DFT results

ZnCdSSe in Pmc2$_1$ by r2SCAN -> energy of formation -0.85 eV per atom
MgMoN2 in P63/mmc, +6.75% shear strain between [0001] and [11-20] by SevenNet-0 (machine-learned potential) -> energy relative to the unstrained cell 13.40 meV/atom, shear stress 6.639 GPa
TiTaNb$_2$C$_2$ in P3m1 by PET-OMAD-S (machine-learned potential) -> shear modulus (Hill average) 72.45 GPa, Young's modulus (Hill average) 192.2 GPa, elastic constant C11 362.8 GPa, elastic constant C12 96.57 GPa, elastic constant C13 105.2 GPa, elastic constant C33 320.2 GPa
Hf2SnS6 in P-3m1, at 1 GPa by r2SCAN+D3(BJ) -> volume 21.9 Å³ per atom
TaV$_3$Pt$_4$Al$_4$ in P$\bar{4}$3m by HISS -> calculated band gap 1.40 eV
Cs$_2$PbH$_4$ in I4/mmm by r2SCAN (remark: without LO-TO splitting) -> top optical phonon 885 cm⁻¹
Pb4ZnSSe4 in R3m by PBEsol -> volume 32.6 Å³ per atom
Al$_4$GeSnO$_{10}$ in Amm2 by SevenNet-0+D3(BJ) (machine-learned potential) -> lowest optical phonon at the zone centre (negative if imaginary) 128.4 cm⁻¹
KCd2GaSe4 in I-4 by PET-OMat-S (machine-learned potential) -> bulk modulus 36 GPa
rhombohedral barium bismuthate in R$\bar{3}$ by vdW-DF2 -> density of states within about 0.2 eV of the Fermi level 0.098 states/eV per atom
TiV$_3$C$_2$N$_2$ in I4/mmm by PBEsol -> energy of formation -1.02 eV per atom
VW in Fd$\bar{3}$m, superlattice with a 2 + 2 repeat by HSE06 -> density of states within about 0.4 eV of the Fermi level 0.796 states/eV per atom
Ga$_2$Al$_2$N$_3$Sb in Cmm2 by HSE06 -> volume 14.5 Å³ per atom
Sr2CuO3 in Immm, +2% biaxial strain in the (010) plane, other dimensions held by PBEsol (remark: without LO-TO splitting) -> top optical phonon 521 cm⁻¹
CaIn$_2$SnO$_6$ in R3, pressure: 9 GPa by PBEsol (remark: without LO-TO splitting) -> top optical phonon 642 cm⁻¹
trigonal Hf2SSeTe2 in P3m1, #156 by rVV10 -> density of states within about 0.4 eV of the Fermi level 0.271 states/eV per atom, shear modulus (Hill average) 20.57 GPa, Young's modulus (Hill average) 51.06 GPa, elastic constant C11 93.99 GPa, elastic constant C12 20.34 GPa, elastic constant C13 12.58 GPa
Ag$_3$TaSSe$_3$ in R3m by PBEsol -> bulk modulus 26 GPa
Ag2CuSiTe4 in I-42m, +3% uniaxial strain along [001] by HSE06 -> density of states within about 0.2 eV of the Fermi level 0.386 states/eV per atom, energy relative to the unstrained cell 2.412 meV/atom, uniaxial stress, positive in tension 0.982 GPa
Y$_2$PdGe in Amm2 by HSE06 -> density of states within about 0.2 eV of the Fermi level 0.355 states/eV per atom, mean Fermi velocity 4.298 10⁵ m/s
C49 zirconium disilicide, -2% biaxial strain parallel to (001) by HSE06 -> lowest optical phonon at the zone centre (negative if imaginary) 159.2 cm⁻¹
Al$_3$B$_2$N$_4$Sb in R3m by LDA -> density of states within about 0.2 eV of the Fermi level 0.085 states/eV per atom
Mo4WRu in P4/mmm by MACE-MPA-0 (machine-learned potential) -> bulk modulus 289 GPa
Ga$_2$PAs in C2/m by PBEsol+D3(BJ) (remark: doubtful: it includes the strain energy of another functional's geometry) -> energy of formation -0.18 eV per atom
CsPbBr3 in R-3c, +1.5% biaxial strain in the (0001) plane by PBEsol (remark: without LO-TO splitting) -> top optical phonon 153 cm⁻¹
In$_3$AlP$_2$As$_2$ in P3m1, -1.5% [1$\bar{1}$00] uniaxial strain by RS-DDH+SOC -> calculated smallest direct gap 0.904 eV
BaIrNiCu in R3m, +0.8% biaxial strain parallel to (0001) by PBEsol -> density of states within about 0.2 eV of the Fermi level 0.742 states/eV per atom, energy relative to the unstrained cell 2.454 meV/atom, mean in-plane stress, positive in tension 2.369 GPa
Fr2LuInI6 in Fm-3m by SOGGA11 -> energy of formation -1.22 eV per atom
Ti$_{10}$CdIn in C2/m by PBEsol -> density of states within about 0.4 eV of the Fermi level 1.324 states/eV per atom
CaGa2P2O7 in R32 by LDA -> volume 14.1 Å³ per atom
zirconium germanate in Cmmm, +0.75% biaxial strain parallel to (001) by r2SCAN -> volume 11.3 Å³ per atom [expt.: unstrained ZrGeO4 (I41/a): volume 10.41 Å³/atom (diffraction)]
Zr$_4$SiC$_2$Sb in P$\bar{6}$m2 by HSE06 -> volume 16.8 Å³ per atom
C54-titanium disilicide, -1.2% [001] uniaxial strain by SCAN+rVV10 -> density of states within about 0.2 eV of the Fermi level 0.337 states/eV per atom, uniaxial stress, positive in tension -4.805 GPa